First-principles data

We ran PET-OMAD-S (machine-learned potential) on Cs2 K1 Rb1 S6 in Cm and found that its formation energy is -0.9 eV per atom.
We ran GGA-PBEsol on Cu1 F6 Mo1 in R-3 and found that its formation energy is -2.1 eV per atom.
When Co4 Mn1 Si2 Ti1 in P4/nmm is calculated with GGA-PBEsol, the formation energy is -0.6 eV per atom.
We ran PET-OMat-S (machine-learned potential) on Mg3 Se1 Te3 Zn1 in P3m1 and found that its formation energy is -0.9 eV per atom.
We ran HSE06 on Nb1 Ni2 Zn3 in P4/mmm (remark: doubtful: it includes the strain energy of another functional's geometry) and found that its formation energy is -0.2 eV per atom.
We ran WC on Cu1 Pd1 Sc2 in P4/mmm and found that its formation energy is -0.6 eV per atom.
When cubic Y2O3 in Ia-3 is calculated with GGA-PBEsol, the formation energy is -3.7 eV per atom. In the lab, it shows a formation enthalpy of -1905 kJ/mol (cubic, thermochemical tables).
We ran HSE06 on Al5 As1 Se4 in Immm and found that its formation energy is -0.5 eV per atom.